Simulation summary

A (1 1 0) slab of Cu2 Fe1 Sc8 (C2/m, no. 12) (thickness t = 8.9 Å) was studied in HSE06, where its work function Φ equals 3.22 eV.
A (1 0 1) slab of Al2 Cu1 Ni3 (P4/mmm, no. 123) (thickness t = 8.2 Å) was studied in r2SCAN+rVV10 (remark: doubtful: it includes the strain energy of another functional's geometry), where its specific surface energy equals 2.64 J/m2.
The (100) surface of Cu2SiSe3 (Imm2) (11.7 Å film) was studied in r2SCAN, where its average distance from each atom to its closest neighbor equals 2.304 Å, its separation of the film's two opposite outermost atomic planes equals 10.39 Å and its minimum atomic pair distance r_min equals 2.227 Å.
Measurements on Ag3 O4 (P21/c) find a = 3.579, b = 9.208, c = 5.677 Å (X-ray diffraction, on the paper's own axes). Ag3 O4 (P21/c, no. 14) was studied in r2SCAN, where its unit-cell parameter a equals 3.600 Å, its b-axis length equals 9.238 Å, its lattice parameter c equals 5.676 Å, its volumetric mass density equals 7.041 g/cc, its average distance from each atom to its closest neighbor equals 2.036 Å and its conventional-cell β equals 104.4 deg.
Within PBEsol, a slab model of the (10-10) surface of As1 Pd1 Rh1 (thickness ≈ 11 Å, indices referred to the ordered cell) is found to have a density of states within about 0.2 eV of the Fermi energy of 0.410 states/eV per atom.
Within PBEsol, Ge2 Rh4 Y1 (P42/mnm, no. 136) is found to have a formation energy per atom of -0.73 eV/atom.
A (11-20) slab of Ba1 Ga1 Ni1 Pd1 (R3m, no. 160) (thickness t = 4.3 Å) was studied in HSE06, where its theoretical Eg equals 0.00 eV.
Within vdW-DF-C09, a (0 1 0) slab of LiC2HO2 (P-1, no. 2) (thickness t = 4.7 Å) is found to have a conduction band minimum below the vacuum level of 3.35 eV.
Within PET-OMAD-S (machine-learned potential), a (0001) slab of Ga1 Mg3 (R-3m, no. 166) (thickness t = 9.9 Å) is found to have a specific surface energy of 0.56 J/m2.
Within HSE06, the (001) surface of NaGaAs (C2/m) (7.1 Å film) is found to have a specific surface energy of 0.21 J/m2.
A (0 0 1) slab of Ca1 Sr8 (I4/mmm, no. 139) (thickness t = 8.8 Å) was studied in PBEsol, where its specific surface energy equals 0.40 J/m2.
Within HSEsol, a (3 1 1) slab of Ir1 Sn2 (Fm-3m, no. 225) (thickness t = 9.6 Å) is found to have a density of states within about 0.2 eV of the Fermi energy of 0.460 states/eV per atom.
A tellurium dopant on an arsenic site (next to 4 In) in As8 Ga1 In7 (I-4m2, no. 119) (on 1 of 16 sublattice sites) was studied in PBEsol, where its substitution energy E_sub equals 0.33 eV.
Within PBEsol, a (1 0 0) slab of Ba5 Mg1 (C2/m, no. 12) (thickness t = 20.5 Å) is found to have a work function Φ of 2.46 eV.
Within r2SCAN, a sulfur dopant on a fluorine site (site 1 of 3) in B1 F5 Ni1 (C2/c, no. 15) (on 1 of 20 sublattice sites) (remark: not the ground state) is found to have a unit-cell parameter a of 7.438 Å, a b-axis length of 7.319 Å, a lattice parameter c of 7.334 Å, an average distance from the dopant site to its 2 nearest neighbors of 2.178 Å and a volumetric strain based on volume per atom of 6.598 %.
Within r2SCAN-L, SrNi11AuB6 (Cm) is found to have a density of states within about 0.4 eV of the Fermi energy of 0.491 states/eV per atom.